Computed values

crystal, symmetry, system, measured, method, remark, result
MgZn3O4, R-3m, at 4 GPa, -, DFT-LDA, -, atomic volume 9 Å³ per atom
rhombohedral Y2Pt3Si, R-3m, keeping the Y2Rh3Si lattice, -, HSE12s, -, DOS within ~0.2 eV of E_F 0.344 states/eV per atom
tetragonal Al4PAs2Sb, P-42m, -, -, DFT (PBEsol), -, shear sound speed (polycrystalline) 3.226 km/s; Debye temperature from elastic wave velocities 371.9 K
tetragonal Ba3LaC4, I4/mmm, -, -, MACE-MPA-0 (machine-learned potential), doubtful: it relaxed to a cell whose proportions differ from the given one's by over 8%, lowest ω_opt(Γ) (< 0 if imaginary) -46.54 cm⁻¹
tetragonal LuCoIn5, P4/mmm, -, -, AM05, -, E_f -0.2 eV atom⁻¹
orthorhombic PtPd2, Cmcm, -, -, DFT (PBEsol), without LO-TO splitting, top zone-centre optical mode 223 cm⁻¹
CuNi3Al4, Cmmm, -, -, DFT (PBEsol), -, E_f -0.6 eV atom⁻¹
ZnCo2In, P4/mmm, -, -, HSEsol, -, lowest ω_opt(Γ) (< 0 if imaginary) 113.8 cm⁻¹
tetragonal CsLi2SeCl, I4mm, -, -, PET-OMAD-S (machine-learned potential), -, bulk modulus K 18 GPa
orthorhombic LaScNi2Al4, Amm2, -, -, DFT (PBEsol), -, atomic volume 17 Å³ per atom
GaAlB2N4, R3m, -, -, DFT (PBEsol), without LO-TO splitting, top zone-centre optical mode 1147 cm⁻¹
rhombohedral CdAg, R-3m, -, -, DFT-LDA, -, out-of-plane (c-axis) ρλ product 9.322 10⁻¹⁶ Ω m²
cubic cadmium sulphide, F-43m, "biaxial ε_∥ = +2%, (111) plane", unstrained CdS (F-43m): band gap = 2.5 eV, r2SCAN meta-GGA, -, calculated electronic band gap 1.4 eV
tetragonal Nb2Co, I4/mcm, -, -, HSE12, -, DOS within ~0.2 eV of E_F 0.539 states/eV per atom
Mg4Se3Te, R3m, -, -, r2SCAN meta-GGA, -, conduction-band effective mass 0.22 m0
tetragonal MgCdS2, P-4m2, -, -, DFT-LDA, -, mixing energy relative to MgS and CdS in the F-43m structure -1.924 meV per atom